Calculated properties

- Y4LaSb5 [I4/m]: MACE-MPA-0 (machine-learned potential) elastic stiffness c44 22.75 GPa, ν_VRH 0.250, polycrystalline longitudinal elastic wave velocity vl 4.146 km/s, speed of sound (shear waves, polycrystal) 2.393 km/s, Debye temperature ΘD from the average sound velocity 251.6 K
- orthorhombic Sr2Ga2Bi [Cmmm], +2% biaxial strain parallel to (001): r2SCAN near-Fermi-level density of states (DOS, window half-width ≈ 0.2 eV) 0.524 states/eV per atom, E(ε) − E(0) 5.703 meV/atom, average in-plane stress (tensile positive) 1.499 GPa
- hexagonal VGe2 [P6_222], +3.6% (11-20) biaxial strain, out-of-plane dimension fixed: r2SCAN near-Fermi-level density of states (DOS, window half-width ≈ 0.2 eV) 0.643 states/eV per atom, E(ε) − E(0) 40.27 meV/atom, average in-plane stress (tensile positive) 11.54 GPa
- monoclinic Sr2RuCoO6 [C2/m]: PBEsol refractive index n (λ = 589 nm) 1.564, refractive index n (λ = 193 nm) 1.471, imaginary refractive index (193 nm) 0.628
- MgTiF6 [R-3]: HSE06 calculated electronic band gap 6.9 eV
- orthorhombic Ta2Pd2GeSi [Pmc2_1]: HSEsol calculated electronic band gap 0.0 eV
- monoclinic Ta2Sn2S6TeSe [Cm]: PET-OMAD-S (machine-learned potential) heat of formation -0.6 eV per atom
- Nb2MoIr [P4/mmm]: LAK near-Fermi-level density of states (DOS, window half-width ≈ 0.2 eV) 0.698 states/eV per atom, avg. Fermi velocity vF 4.334 10⁵ m/s
- hexagonal Ta4Pt3 [P6/mmm]: r2SCAN near-Fermi-level density of states (DOS, window half-width ≈ 0.2 eV) 0.563 states/eV per atom
- Sn3Ge3Cl16 [P1], +4.5% uniaxial strain along [100]: HSE06 average electron effective mass 1.20 m_e
- tetragonal LuMn2Sn2 [I4/mmm], fixed LuMn2Ge2 cell: SCAN+rVV10 near-Fermi-level density of states (DOS, window half-width ≈ 0.2 eV) 0.585 states/eV per atom, degree of spin polarisation around EF -16.64 %, largest local spin magnetic moment μ_spin 2.500 μ_B
- Ga4Se4TeS [C2/m]: rev-vdW-DF2 mean atomic volume 23 Å³/atom
- rock salt PbTe [Fm-3m], applied [110]–[001] shear of +3.6%: HSE06 ⟨dNN⟩ 3.259 Å, shortest center-to-vertex distance in the Pb coordination polyhedron 3.259 Å, maximum first-shell Pb–neighbour separation r_max 3.259 Å
- triclinic C7H5Br2NO2 [P-1], +1.5% uniaxial strain parallel to [001]: rVV10 hole effective mass mh* harmonically averaged over directions 3.002 m_e, E(ε) − E(0) 0.029 meV/atom, uniaxial stress (+ tensile, − compressive) 0.042 GPa
- orthorhombic Ti4Mn2Rh4Au2Al3Ga [Fmm2], +1.5% uniaxial strain parallel to [010]: HSEsol calculated electronic band gap 0.0 eV
- orthorhombic ordered Sn0.25Ge0.75S [Pmmm], at p = 1.5 GPa: r2SCAN maximum first-shell Sn–neighbour separation r_max 2.808 Å, volume change -2.164 %
- monoclinic MnCo2Ni8 [C2/m]: PBEsol near-Fermi-level density of states (DOS, window half-width ≈ 0.4 eV) 1.271 states/eV per atom, degree of spin polarisation around EF -43.13 %, largest local spin magnetic moment μ_spin 3.059 μ_B
- cubic MnAg3 [Pm-3m]: SevenNet-l3i5 (machine-learned potential) (remark: not the ground state) bulk modulus K 102 GPa
- CoLi7 [Fm-3m]: PBEsol (remark: not the ground state) net spin moment 0.1 μB/atom
- triclinic C10H12N2O8S2 [P-1]: HSE06+D3(BJ) mean atomic volume 10 Å³/atom [experimental value: volume 10.53 Å³/atom (diffraction)]
- monoclinic LaYRu2CSi2 [Cm]: PBEsol mean atomic volume 17 Å³/atom
- cubic Y6Sc2O [Fm-3m]: TM heat of formation -0.6 eV per atom
- tetragonal LiAg2BiSe4 [I-4]: PBEsol mean atomic volume 27 Å³/atom
- tetragonal AgAu2PSe4 [I-42m]: PBEsol mean atomic volume 24 Å³/atom
- V2CrRh9 [P4/mmm]: r2SCAN net spin moment 0.2 μB/atom
- hexagonal NbFeAs [P-62m]: PBEsol (remark: not the ground state) unit-cell parameter a 6.191 Å, unit-cell parameter c 3.713 Å, density 9.042 g cm⁻³, ⟨dNN⟩ 2.446 Å
- tetragonal PdCu8 [I4/mmm], +2.4% uniaxial strain parallel to [001]: MEAM (force field) E(ε) − E(0) 1.642 meV/atom, uniaxial stress (+ tensile, − compressive) 1.904 GPa
- tetragonal YSc4Ru5 [P4/mmm]: MACE-MPA-0 (machine-learned potential) (remark: without LO-TO splitting) highest optical phonon frequency at Γ 255 cm⁻¹
- tetragonal BaSr2MgAs2O [I4mm]: HSE06 calculated electronic band gap 1.7 eV
- tetragonal IrPd2 [I4/mmm], fixed CoPd2 cell: r2SCAN Debye temperature ΘD from the average sound velocity 374.7 K
- orthorhombic MnPt4Li3 [Pmmm]: PBEsol lowest optical phonon frequency at Γ (imaginary shown as negative) 76.11 cm⁻¹
- delafossite PdCoO2 [R-3m], -2% uniaxial strain along [0001]: HSE06 near-Fermi-level density of states (DOS, window half-width ≈ 0.2 eV) 0.074 states/eV per atom, E(ε) − E(0) 7.564 meV/atom, uniaxial stress (+ tensile, − compressive) -11.96 GPa